First-principles data

Within DFT-r2SCAN, Ge5Pb2Si5 (P3m1) (ε_biax = +1.6% in the (0001) plane) is found to have a cell volume per atom of 24.9 Å^3/atom. Within DFT-PBEsol, PbSeTeZn (R3m) is found to have a cell volume per atom of 25.2 Å^3/atom. Within DFT (LDA), defect chalcopyrite Al2CdTe4 is found to have a cell volume per atom of 30.8 Å^3/atom. Within RPBE, Al2AsP (P-4m2) is found to have a cell volume per atom of 22.7 Å^3/atom. Within DFT-PBEsol, HfN3NbZr (P3m1) (ε_biax = +0.8% in the (0001) plane) is found to have a cell volume per atom of 11.3 Å^3/atom. Within PET-OMAD-S+D3(BJ) (machine-learned potential), Ge3O8Si (C2/m) (-2.4% uniaxial strain parallel to [001]) is found to have a cell volume per atom of 8.8 Å^3/atom. Experimentally, TiO2 (P42/mnm) has a volume of 10.39 Å³/atom (300 K, diffraction). titanium dioxide-II (Pbcn) was studied in Buckingham (force field), where its cell volume per atom equals 10.0 Å^3/atom. CdPbSe2 (P3m1) was studied in PET-MAD-S 1.6 (machine-learned potential), where its cell volume per atom equals 33.7 Å^3/atom. Ba2SrSn3O9 (P-3m1) was studied in SevenNet-l3i5 (machine-learned potential), where its cell volume per atom equals 14.4 Å^3/atom. spinel nickel germanate (ε_biax = +1.5% in the (001) plane) was studied in rigid-ion Morse (force field), where its cell volume per atom equals 10.3 Å^3/atom. Within DFT-PBEsol, Fe2MnNi9 (P4/mmm) (ε_biax = +1.5% in the (001) plane) is found to have a cell volume per atom of 10.8 Å^3/atom. Cu9Fe3Gd2Sb7 (P-6) was studied in PBE+U, where its cell volume per atom equals 18.1 Å^3/atom. Within DFT-PBE, Br3Ca4ISi (P-43m) is found to have a cell volume per atom of 38.5 Å^3/atom. Within DFT-PBE, Ag2PdSn (Pm) is found to have a cell volume per atom of 18.3 Å^3/atom. Within SCAN, In3NPAs (P3m1) is found to have a cell volume per atom of 22.8 Å^3/atom. When HfN (Fm-3m) at ambient pressure is measured, the volume is 11.53 Å³/atom (diffraction). hafnium nitride (Fm-3m) (under 9 GPa pressure) was studied in LAK, where its cell volume per atom equals 11.4 Å^3/atom. Within PET-OMat-S (machine-learned potential), GaInSb3Y (C2/m) is found to have a cell volume per atom of 27.4 Å^3/atom. Experiment gives LiVS2 (P-3m1) a volume of 15.19 Å³/atom (diffraction). Within DFT-PBEsol, lithium vanadium disulfide (C2/m) is found to have a cell volume per atom of 14.5 Å^3/atom. Sc2ZnSi (P4/mmm) (at 3 GPa) was studied in DFT (LDA), where its cell volume per atom equals 16.4 Å^3/atom. Within DFT-PBEsol, AuGaScY (P-43m) (under 6 GPa pressure) is found to have a cell volume per atom of 19.3 Å^3/atom. Within PET-MAD-S 1.6 (machine-learned potential), AsBrNNa (R3m) is found to have a cell volume per atom of 17.4 Å^3/atom. Within DFT-r2SCAN, CdZn9 (Amm2) (under 7.5 GPa pressure) is found to have a cell volume per atom of 13.9 Å^3/atom. CaCeZr2O7 (Imma) was studied in DFT-PBE, where its cell volume per atom equals 13.7 Å^3/atom. Measurements on unstrained WS2 (P63/mmc) find a volume of 17.68 Å³/atom (diffraction). tungsten disulfide (P6_3/mmc) (ε_biax = +1.2% in the (0001) plane) was studied in PET-MAD-S 1.6+D3(BJ) (machine-learned potential), where its cell volume per atom equals 18.3 Å^3/atom.